With DFT-PBEsol, we obtain for FeCo2Sn4 (I4/mmm) (remark: without LO-TO splitting) a highest zone-center phonon frequency of 225 cm-1.
Calculations on Zr2PbGeS6Se2 (Cm) (at 1.5 GPa) with r2SCAN+D3(BJ) (remark: without LO-TO splitting) yield a highest zone-center phonon frequency of 533 cm-1.
Calculations on FeCuB2 (Imm2) with DFT-PBEsol (remark: without LO-TO splitting) yield a highest zone-center phonon frequency of 870 cm-1.
With PET-OMat-S (machine-learned potential), we obtain for NiAuSn2 (P-3m1) (remark: without LO-TO splitting) a highest zone-center phonon frequency of 223 cm-1.
Calculations on Sr4SnTe5 (I4/mmm) with DFT-PBEsol (remark: without LO-TO splitting) yield a highest zone-center phonon frequency of 141 cm-1.
In experiments on unstrained CsPbCO3F (P-6m2), the highest zone-centre phonon is 1407 cm⁻¹ (vibrational spectroscopy). Calculations on CsPbCO3F (P-6m2) (+0.5% biaxial strain in the (0001) plane) with DFT-PBEsol (remark: without LO-TO splitting) yield a highest zone-center phonon frequency of 1409 cm-1.
Calculations on Ra2AsI (R-3m) with rev-vdW-DF2 (remark: without LO-TO splitting) yield a highest zone-center phonon frequency of 128 cm-1.
With r2SCAN+D3(BJ), we obtain for Ti2ZrS4Se2 (P3m1) (remark: without LO-TO splitting) a highest zone-center phonon frequency of 363 cm-1.
With DFT-r2SCAN, we obtain for LuScIn4S8 (C2/m) (-3% biaxial strain in the (010) plane) (remark: without LO-TO splitting) a highest zone-center phonon frequency of 306 cm-1.
With DFT-PBEsol, we obtain for La2PtPdP2 (P-6m2) (+2% biaxial strain in the (0001) plane) (remark: without LO-TO splitting) a highest zone-center phonon frequency of 260 cm-1.
With DFT-PBEsol, we obtain for TiPdGe (P-62m) (+3.6% biaxial strain in the (0001) plane) (remark: without LO-TO splitting) a highest zone-center phonon frequency of 257 cm-1.
With MACE-MPA-0 (machine-learned potential), we obtain for AlInSi2O7 (C2) (remark: without LO-TO splitting) a highest zone-center phonon frequency of 1050 cm-1.
With DFT-r2SCAN, we obtain for GaAlNP (R3m) (+1% biaxial strain in the (0001) plane) (remark: without LO-TO splitting) a highest zone-center phonon frequency of 683 cm-1.
With DFT-HSE06, we obtain for V5Si (Cmmm) (remark: without LO-TO splitting) a highest zone-center phonon frequency of 409 cm-1.
Calculations on TaMoVCrC2 (P4mm) (-2% uniaxial strain along [110]) with DFT-HSE06 (remark: without LO-TO splitting) yield a highest zone-center phonon frequency of 721 cm-1.
With MACE-MPA-0 (machine-learned potential), we obtain for TaWN (P31m) (remark: without LO-TO splitting) a highest zone-center phonon frequency of 446 cm-1.
With DFT-PBEsol, we obtain for Rb2TeO3 (P321) (-1.5% biaxial strain in the (0001) plane) (remark: without LO-TO splitting) a highest zone-center phonon frequency of 750 cm-1.
Calculations on La2AgGa3 (P3m1) (at 1.5 GPa) with MACE-MPA-0 (machine-learned potential) (remark: without LO-TO splitting) yield a highest zone-center phonon frequency of 177 cm-1.
With PET-OMat-S (machine-learned potential), we obtain for B2 TiCo (Pm-3m) (+2.25% shear strain between [001] and [110]) (remark: without LO-TO splitting) a highest zone-center phonon frequency of 226 cm-1.
With DFT-PBEsol, we obtain for Sr2CuAg (P4/mmm) (remark: without LO-TO splitting) a highest zone-center phonon frequency of 129 cm-1.
With DFT-r2SCAN, we obtain for Hf2TiMnAl3 (P6mm) (+2% uniaxial strain along [11-20]) (remark: doubtful; without LO-TO splitting) a highest zone-center phonon frequency of 462 cm-1.
Calculations on Mg3AlGaO6 (R3m) with DFT-r2SCAN (remark: without LO-TO splitting) yield a highest zone-center phonon frequency of 723 cm-1.
Calculations on RbO2Cl (Cmcm) with DFT-PBEsol (remark: without LO-TO splitting) yield a highest zone-center phonon frequency of 822 cm-1.
Calculations on BiSb (R3m) with DFT-PBEsol (remark: without LO-TO splitting) yield a highest zone-center phonon frequency of 117 cm-1.